compound  space group  case  theory  remark  result  measured
MgZn5Se3Te3  P3m1  -  WC  -  average volume per atom 26.7 A^3/atom  -
trigonal ordered Ga$_{0.5}$Al$_{0.5}$N  No. 156  under uniaxial strain of -2.25% in the [0001] direction  GW (G0W0 from PBE)  -  theoretical smallest direct gap 4.189 eV  -
rhombohedral NiMn  No. 166  (0001) in-plane biaxial strain of +3%  r2SCAN  -  density of states within about 0.2 eV of the Fermi energy 1.599 states/eV per atom; mean Fermi velocity ⟨v$_F$⟩ 2.836 10⁵ m/s  -
K2NiAlF7  Imma  -  r2SCAN  -  total magnetic moment per atom 0.00 μ_B/atom  -
monoclinic ordered MoS$_{0.75}$SeTe$_{0.25}$  No. 6  under uniaxial strain of +0.5% in the [010] direction  PBE+D3(BJ)  -  average volume per atom 19.3 A^3/atom  -
monoclinic ordered MoSe$_{0.75}$Te$_{1.25}$  No. 6  (001) in-plane biaxial strain of +1%  PBE+D3(BJ)  -  density of states within about 0.4 eV of the Fermi energy 0.354 states/eV per atom; total energy per atom referenced to zero strain 2.194 meV per atom; average in-plane normal stress (+ tensile, − compressive) 1.560 GPa  -
orthorhombic TiVSi$_2$  No. 65  -  rVV10  -  electronic density of states at the Fermi level N(E$_F$) 0.654 states/eV per atom  -
orthorhombic FeCo$_2$Ni  No. 65  -  PBE  -  lowest zone-centre optic mode frequency (negative when imaginary) 125.0 cm-1  -
tetragonal Hf$_2$AgIn  No. 99  -  PET-OMat-S (machine-learned potential)  -  average volume per atom 21.2 A^3/atom  -
ilmenite-type magnesium metastannate  No. 148  -  GW (G0W0 from PBE)  -  theoretical smallest direct gap 4.990 eV  -
rutile titanium(IV) oxide  No. 136  -  PET-OMAD-S (machine-learned potential)  -  average volume per atom 10.3 A^3/atom  volume = 10.41 Å³/atom (diffraction)
cubic sodium metatantalate  No. 221  8 GPa  MACE-MPA-0 (machine-learned potential)  -  average volume per atom 12.2 A^3/atom  NaTaO3 (Pm-3m) at ambient pressure: volume = 12.15 Å³/atom (diffraction)
tetragonal CoNi  No. 129  -  PBEsol  -  average volume per atom 10.4 A^3/atom  -
SnBiSbSe$_4$  -  sheet  PBEsol  -  mean in-plane stiffness (2D Young's modulus) 82.91 N/m  -
NiFe  R-3m  -  AM05  doubtful: it includes the strain energy of another functional's geometry  formation energy from the elements 0.02 eV atom⁻¹  -
trigonal Sc$_3$GaAs$_4$  No. 156  -  MACE-MPA-0 (machine-learned potential)  doubtful  average volume per atom 25.5 A^3/atom  -
B1 barium monotelluride  -  -  B3PW91  -  theoretical smallest direct gap 3.032 eV  -
La2LuScO6  P-6m2  -  LDA  -  effective mass of electrons 0.98 mₑ  -
monoclinic HfZrNiP  No. 11  -  PBE  -  a-axis length 5.237 Å; lattice parameter b 3.617 Å; lattice constant c 7.441 Å; density ρ 9.024 g cm⁻³; avg. NN distance r$_{NN}$ 2.495 Å; cell angle beta (conventional cell) 110.2 degrees  -
Ni2AsBr  P-6m2  at 15 GPa  PBEsol  -  density of states within about 0.2 eV of the Fermi energy 0.486 states/eV per atom; mean Fermi velocity ⟨v$_F$⟩ 4.358 10⁵ m/s  -
trigonal platinum disulphide  No. 164  under uniaxial strain of -1.5% in the [11$\bar{2}$0] direction  LDA  -  total energy per atom referenced to zero strain 2.181 meV per atom; uniaxial tensile stress (negative in compression) -2.801 GPa  -
α-diplatinum silicide  -  (001) in-plane biaxial strain of -1%  PBE  without LO-TO splitting  maximum zone-center phonon frequency (no LO-TO splitting) 339 cm-1  -
tetragonal ordered CdS$_{0.6}$Se$_{0.4}$  No. 119  -  AM05  -  theoretical smallest direct gap 0.807 eV  -
orthorhombic MgZn$_2$S$_2$Se  No. 44  -  PBEsol  -  density ρ 3.865 g cm⁻³; avg. NN distance r$_{NN}$ 2.373 Å; a-axis length 3.902 Å; lattice parameter b 3.924 Å; lattice constant c 16.73 Å; ⟨d$_{NN}$⟩ (Mg site, 4-fold coordination) 2.484 Å  -
orthorhombic MoTiN  No. 31  -  PBEsol  -  average volume per atom 11.8 A^3/atom  -
rhombohedral LiCa$_3$MgB$_3$N$_6$  No. 166  (0001) in-plane biaxial strain of +2.4%  r2SCAN  -  static dielectric constant κ 19.1  -
cubic LiAl$_2$  No. 225  -  RPBE  -  formation energy from the elements 0.20 eV atom⁻¹  -
WP2  C2/m  +1% biaxial strain in the (010) plane, other dimensions held  PBE  -  theoretical bandgap 0.00 eV  unstrained WP2 (Cmc21): band gap = 0 eV (a metal, no gap)
SnF2Br2  Cmmm  -2.4% biaxial strain in the (010) plane  rVV10  -  total energy per atom referenced to zero strain 12.28 meV per atom; average in-plane normal stress (+ tensile, − compressive) -3.087 GPa  -
AgNSe3  R3c  -  PBE  -  formation energy from the elements 0.43 eV atom⁻¹  -
CdSn2ZnO4  Imm2  at 3 GPa  LDA  -  theoretical smallest direct gap 0.940 eV  -
rhombohedral Hf$_3$CN  No. 160  -  PBE  -  theoretical bandgap 0.00 eV  -